GGA-PBEsol gives rhombohedral In₅Ga₂Sb₃As₄ (space group R3m, #160) a computed band gap of 0.00 eV.
MS0 predicts that monoclinic Sr₂La₂O₂Te₃ (space group C2/m, #12) has a computed band gap of 1.43 eV.
r2SCAN+D3(BJ)-ATM+SOC gives orthorhombic Sr₂CdBi₂ (space group Cmc2₁, #36) (remark: doubtful: the gap is so narrow that the bands may be crossed or inverted) a computed band gap of 0.02 eV.
GGA-PBEsol predicts that orthorhombic Be₃SO₂ (space group Cmc2₁, #36) has a computed band gap of 5.21 eV.
GW (G0W0 from r2SCAN) predicts that GaBP2 (space group P-4m2) has a computed band gap of 1.37 eV.
GGA-PBEsol gives monoclinic MgPb₃Sn₂Te₆ (space group C2/m, #12) a computed band gap of 0.48 eV.
HSE gives h-MgO (space group P6₃/mmc, #194) a computed band gap of 4.98 eV. In the lab, MgO (Fm-3m) shows a band gap of 7.7 eV (direct, optical).
LDA (VWN) gives tetragonal InGaAsSb (space group P4mm, #99) (biaxially strained by +1.5% in the (001) plane) a computed band gap of 0.00 eV.
GGA-PBEsol gives rhombohedral InAlSb₂ (space group R3m, #160) a computed band gap of 0.34 eV.
HISS+SOC gives trigonal Ba₃Al₂WO₉ (space group P3̄m1, #164) a computed band gap of 4.41 eV.
HSE gives orthorhombic FeF₄ (space group Cmmm, #65) (uniaxially strained by +1.5% along [100], zero transverse strain) (remark: not the ground state) a computed band gap of 2.71 eV.
GGA-PBEsol predicts that tetragonal Ti₃ZnAlIn (space group I4/mmm, #139) has a computed band gap of 0.00 eV.
HSE gives tetragonal BaCu₂O₂ (space group I4₁/amd, #141) (shear strain of +6.75% between the [001] and [100] directions) a computed band gap of 2.53 eV.
rev-vdW-DF2 predicts that ZrHfS3Se (space group P3m1) has a computed band gap of 0.42 eV.
HSE predicts that cubic PdSnSb (space group F4̄3m, #216) (lattice fixed to that of NiSnSb) has a computed band gap of 0.00 eV.
HSE gives monoclinic SiO₂ (space group C2, #5) (+0.75% axial strain in the [100] direction) a computed band gap of 7.52 eV. When unstrained SiO2 (phase not stated) is measured, the band gap is 9.0 eV (300 K).
DSH predicts that rhombohedral KBiSSe (space group R3m, #160) has a computed band gap of 2.17 eV.
r²SCAN gives chalcopyrite ZnSiN₂ (under 15 GPa pressure) a computed band gap of 3.82 eV.
r²SCAN predicts that tetragonal Cu₂InAlSe₄ (space group I4̄, #82) has a computed band gap of 0.69 eV.
HSE gives Mg2Bi2S4BrCl (space group Cm) a computed band gap of 3.05 eV.
HISS gives rhombohedral Al₅P₃AsSb (space group R3m, #160) a computed band gap of 0.89 eV.
PBEsol+SOC gives CuZrGe (space group I4/mmm) (on the lattice of CuTiGe) a computed band gap of 0.00 eV.
r²SCAN predicts that orthorhombic Nb₃Fe₃Ni₃In₂Ga (space group Imm2, #44) has a computed band gap of 0.00 eV.
HSE gives tetragonal ZnO (space group P4₂/mnm, #136) (+1.6% axial strain in the [001] direction) a computed band gap of 2.38 eV. In the lab, unstrained ZnO (P63mc) shows a band gap of 3.4 eV.